ordered TiTa₀.₅Nb₁.₅N₃ in Cm, monoclinic (-1.2% isotropic strain within the (100) plane) was studied in GGA-PBE (remark: doubtful: the average over energy may be far from the value at the Fermi level itself, and can even change the other way), where its electronic density of states near the Fermi level (within about 0.4 eV) equals 0.434 states/eV per atom.
In₃La₅ in P6₃/mcm, hexagonal was studied in RPBE, where its electronic density of states near the Fermi level (within about 0.4 eV) equals 1.465 states/eV per atom.
ordered Cs₀.₅K₀.₅MnF₃ in P4/mmm, tetragonal was studied in PBE+U, where its lattice constant a equals 6.125 Å and its lattice constant c equals 4.313 Å.
Within SevenNet-l3i5+D3(BJ) (machine-learned potential), ordered Sc₀.₅Al₀.₅N in P3m1, trigonal is found to have a formation energy per atom of -1.56 eV per atom.
Within GGA-PBE, CrLaGe₃ in P6₃/mmc, hexagonal (+1.5% isotropic strain within the (112̄0) plane) is found to have a strain along the (112̄0) plane normal of -0.745 %.
WNbSi in P6̄2m, hexagonal (lattice parameters set to NbMnSi values) was studied in GGA-PBEsol, where its calculated band gap equals 0.00 eV.
rutile SnO₂ in P4₂/mnm, tetragonal (+0.75% isotropic strain within the (110) plane) was studied in GLLB-SC, where its calculated band gap equals 2.92 eV. In experiments on unstrained SnO2 (rutile, P42/mnm), the band gap is 3.7 eV.
Ru₃Mo in P6̄m2, hexagonal (-1.5% [112̄0] uniaxial strain) was studied in PET-OMat-S (machine-learned potential), where its average volume per atom equals 14.2 Å^3/atom.
wurtzite BeTe (-3.6% isotropic strain within the (0001) plane) was studied in GFN1-xTB (tight binding), where its strain energy equals 39.39 meV per atom and its mean in-plane stress (negative in compression) equals -8.605 GPa.
Within WC, Ag₂Sc in I4/mmm, tetragonal is found to have an electronic density of states near the Fermi level (within about 0.2 eV) of 0.401 states/eV per atom and a mean Fermi velocity ⟨vF⟩ of 5.176 10⁵ m/s.
Ga₂Fe₆Sm₃ in Im3̄m, cubic was studied in GGA-PBE, where its lattice constant a equals 9.063 Å.
Within DFT-LDA, In2AlGaSb3As in Amm2 is found to have a bulk modulus K of 53 GPa.
ordered Cd₀.₅Hg₀.₅S₀.₅Se₀.₅ in P3m1, trigonal ((0001) biaxial strain, ε∥ = -3%, ε⊥ = 0) was studied in Stillinger-Weber (force field), where its lowest Γ-point phonon frequency excluding acoustic modes (imaginary reported as negative) equals 65.63 cm⁻¹.
RuTiSrBaO₆ in P4mm, tetragonal ((110) biaxial strain, ε∥ = -2.25%, ε⊥ = 0) was studied in vdW-DF2, where its electronic density of states near the Fermi level (within about 0.2 eV) equals 0.374 states/eV per atom.
Hg2GeSe4 in I-4 (+1.5% biaxial strain in the (100) plane) was studied in CHGNet 0.3.0+D3(BJ) (machine-learned potential), where its average volume per atom equals 26.6 Å^3/atom. As measured, unstrained Hg2GeSe4 (I-4) has a volume of 25.93 Å³/atom (diffraction).
Within GGA-PBE, L12-ordered PtFe₃ (at p = 3 GPa) is found to have a magnetic moment per atom of 2.11 μB per atom. As measured, PtFe3 (Cu3Au type, Pm-3m) at ambient pressure has a saturation moment per atom of 2.24 μB (0 K, ordered state).
InPd₂ in P6₃/mmc, hexagonal (at p = 6 GPa) was studied in optB86b-vdW, where its calculated band gap equals 0.00 eV.
Within r2SCAN meta-GGA, a two-dimensional crystal of GaP (remark: without LO-TO splitting) is found to have a highest phonon wavenumber at q = 0 (without LO–TO splitting) of 461 cm⁻¹.
MoZrCN in P3m1, trigonal (+3% strain along the [0001] axis, no transverse cell relaxation) was studied in r²SCAN+rVV10, where its electronic density of states near the Fermi level (within about 0.2 eV) equals 0.772 states/eV per atom and its mean Fermi velocity ⟨vF⟩ equals 2.914 10⁵ m/s.
Within MACE-MPA-0+D3(BJ) (machine-learned potential), Yb₂SO in P4/mmm, tetragonal (-1% isotropic strain within the (001) plane) is found to have an average volume per atom of 17.1 Å^3/atom.
ordered NbWS₂.₅Te₀.₅Se in Pm, monoclinic was studied in GFN1-xTB (tight binding) (remark: doubtful: it relaxed to a cell whose proportions differ from the given one's by over 8%), where its electronic density of states near the Fermi level (within about 0.4 eV) equals 0.455 states/eV per atom.
SiGe in P3m1 was studied in DFT-LDA, where its average volume per atom equals 20.6 Å^3/atom.
Within PW91, VScMg₂ in Pmmm, orthorhombic (ferromagnetic configuration) is found to have a calculated band gap of 0.00 eV.
L12 AgPt₃ (+1.5% isotropic strain within the (110) plane) was studied in DFT-LDA (remark: doubtful), where its mean Fermi velocity ⟨vF⟩ equals 4.045 10⁵ m/s.
alpha-SnCsI₃ in Pm3̄m, cubic (-0.8% [001] uniaxial strain) was studied in GGA-PBEsol (remark: doubtful: the gap is so narrow that the bands may be crossed or inverted), where its calculated band gap equals 0.07 eV.
Pb2SSe in R-3m (at 1 GPa) was studied in DFT-LDA (remark: without LO-TO splitting), where its highest phonon wavenumber at q = 0 (without LO–TO splitting) equals 197 cm⁻¹.
HgZnTe2 in Pmn21 was studied in rev-vdW-DF2, where its formation energy per atom equals -0.10 eV per atom.
B₂NSb in R3m, rhombohedral was studied in DFT-LDA, where its electronic density of states near the Fermi level (within about 0.2 eV) equals 0.190 states/eV per atom and its mean Fermi velocity ⟨vF⟩ equals 4.607 10⁵ m/s.
Ga2AsSb in P-4m2 (at 0.5 GPa) was studied in PBE+D4, where its average volume per atom equals 25.6 Å^3/atom.
A two-dimensional crystal of VOBr (uniaxial ε = +4% along the shortest lattice translation) was studied in GGA-PBE, where its electronic density of states near the Fermi level (within about 0.2 eV) equals 0.735 states/eV per atom, its spin polarisation in the vicinity of the Fermi level equals 100 %, its highest spin magnetic moment among all atomic sites equals 1.900 μ_B, its strain energy equals 9.162 meV per atom and its uniaxial stress (tension positive) equals 3.484 N/m.
LiAg2Al in P4/mmm was studied in BLYP, where its electronic density of states near the Fermi level (within about 0.2 eV) equals 0.272 states/eV per atom and its mean Fermi velocity ⟨vF⟩ equals 11.64 10⁵ m/s.
Within GGA-PBEsol, Nb5Ti3N8 in P2/m (-1% uniaxial strain along [010]) is found to have a maximum first-shell bond length around niobium of 2.214 Å and a mean transverse strain ε_trans of 0.309 %.